DFT results

Cr₂GaC MAX phase, N-on-C substitution (N_C), with 12.5% nitrogen
functional: r²SCAN
lattice constant a: 2.855 Å
lattice constant c: 12.40 Å
mean distance from the doped site to its 6 nearest neighbours: 1.946 Å
change in volume per atom: 0.066 %

BiAsS2I2 (space group Pmc21)
functional: PBE+D3
electron effective mass: 0.30 m_e

ordered AlSb₀.₇₅As₀.₂₅ (space group #215)
functional: r²SCAN
electron effective mass: 0.18 m_e

Ca₃AgAu₂PSb₂ (space group #6)
functional: PBEsol
formation energy: -0.79 eV/atom

HfTiO4 (space group C2/m)
functional: PET-OMAD-S (machine-learned potential)
volume: 12.5 Å³/atom

Ga₃As₂P (space group #119), (100) surface, 4.0 Å slab
functional: PBE0@PBE
calculated smallest direct gap: 3.077 eV

ordered In₀.₂Al₀.₈P₀.₆As₀.₄ (space group #8), (010) surface, 8.0 Å slab
functional: PBE+D4
ionization potential: 5.61 eV

FeCo2 (space group P-3m1)
functional: PBEsol
magnetic moment: 1.88 μB/atom

2H-WTe₂ (space group #194)
functional: WC
calculated band gap: 0.77 eV
expt.: WTe2 (1T' monolayer, Pmn21): band gap 0.06 eV (monolayer, film, doped, ARPES)

AlBNP (space group #187)
functional: r²SCAN+D3(BJ)
lattice constant a: 3.146 Å
lattice constant c: 6.855 Å

YSc2N3 (space group I4/mmm)
functional: PBE
density of states within about 0.4 eV of the Fermi level: 0.034 states/eV per atom

WZ AlAs, (10-10) surface, 10.3 Å slab
functional: LDA
ionization potential: 5.53 eV
expt.: AlAs (F-43m): ionisation energy 6 eV